With DFT (PBE), we obtain for AsInNi$_{6}$ (space group P4/mmm, tetragonal) (-0.5% (001) biaxial strain) a lattice strain perpendicular to the (001) planes of 0.576 %.
With DFT (PBE), we obtain for Al$_{3}$BCPt$_{3}$ (space group Amm2, orthorhombic) (cell parameters taken from Pt$_{3}$Ga$_{3}$BC) a mean nearest-neighbour (NN) spacing of 2.176 Å and a mean distance d$_{avg}$ of the 2 nearest atoms from the Al site of 2.265 Å.
Calculations on CaCd$_{2}$Mg$_{2}$S$_{6}$Zn (space group Cm, monoclinic) with r2SCAN meta-GGA yield a mean distance d$_{avg}$ of the 4 nearest atoms from the S site of 2.512 Å.
With DFT-LDA, we obtain for AsCd$_{2}$Cl (space group R3m, rhombohedral) (remark: doubtful: the cell is unstable against strain in DFT) a K$_{0}$ of 38 GPa.
Calculations on RuPt (space group P-6m2) with r2SCAN meta-GGA yield a mean atomic volume of 14 Å^3/atom.
With DFT (PBE), we obtain for Cd$_{2}$S$_{3}$Zn (space group P3m1, trigonal) an a-axis length of 4.071 Å, a cell length c of 10.06 Å, a volumetric mass density of 4.444 g/cm³ and a mean nearest-neighbour (NN) spacing of 2.460 Å.
With DFT (PBE), we obtain for Mo$_{2}$NbO$_{10}$Ru (space group P4mm, tetragonal) a volumetric mass density of 4.715 g/cm³, a mean nearest-neighbour (NN) spacing of 1.807 Å, an a-axis length of 7.009 Å, a cell length c of 3.914 Å and an average distance from the Ru site to the atoms in its nearest-neighbour shell of 1.953 Å.
Calculations on 3C-silicon carbide with DFT (PBE) yield a mean atomic volume of 10 Å^3/atom. Measurements on SiC (F-43m) find a volume of 10.35 Å³/atom (diffraction).
Calculations on ordered In$_{0.5}$Al$_{0.5}$N (space group P3m1, trigonal) with DFT (PBEsol) yield a volumetric mass density of 5.480 g/cm³, a mean nearest-neighbour (NN) spacing of 1.953 Å, an a-axis length of 3.304 Å, a cell length c of 5.442 Å and a mean distance d$_{avg}$ of the 4 nearest atoms from the In site of 2.111 Å.
With DFT (PBEsol), we obtain for CaSO4 (space group P6222) a mean atomic volume of 15 Å^3/atom. Measurements on it find a volume of 14.73 Å³/atom (diffraction).
With r2SCAN meta-GGA, we obtain for ReSiTa (space group Ima2, orthorhombic) (+1% (100) biaxial strain) an a-axis length of 6.902 Å, a b lattice parameter of 11.63 Å, a cell length c of 6.741 Å, a volumetric mass density of 14.55 g/cm³, a mean nearest-neighbour (NN) spacing of 2.531 Å and a distance from rhenium to the closest atom in its first coordination shell of 2.419 Å. In experiments on ReSiTa (orthorhombic TiFeSi type, Ima2), a = 6.972, b = 11.574, c = 6.657 Å (300 K, powder XRD, on the paper's own axes).
With DFT (PBEsol), we obtain for Ti$_{2}$W$_{3}$ (space group C2/m, monoclinic) a volumetric mass density of 13.75 g/cm³, a mean nearest-neighbour (NN) spacing of 2.688 Å, an a-axis length of 13.02 Å, a b lattice parameter of 4.427 Å, a cell length c of 2.743 Å and a β angle of the conventional unit cell of 98.71 °.
With MACE-MPA-0 (machine-learned potential), we obtain for NbCo6Ge3Si3 (space group P6mm) a C$_{44}$ of 67.80 GPa.
With MACE-MPA-0 (machine-learned potential), we obtain for Ce3HfO8 (space group P4/mmm) a formation energy of -3.6 eV/atom.
Calculations on Br$_{6}$CdGe$_{2}$ (space group P$\bar{3}$m1, trigonal) with GLLB-SC yield a m$_{e}$* of 0.42 m₀.
Calculations on geikielite (MgTiO3) (space group R-3) with DFT-LDA yield a mean atomic volume of 10 Å^3/atom. Experiment gives MgTiO3 (R-3) a volume of 10.25 Å³/atom (diffraction).